DFT results

Within BEEF-vdW, HfTe5 in Cmcm, orthorhombic is found to have a calculated band gap of 0.00 eV. Measurements on it find a band gap of 0.02 eV (single crystal, Arrhenius fit of resistance).
NpRh2Ge2 in I4/mmm, tetragonal (+1.5% equibiaxial strain in (110)) was studied in AM05, where its net moment equals 0.83 μB per atom.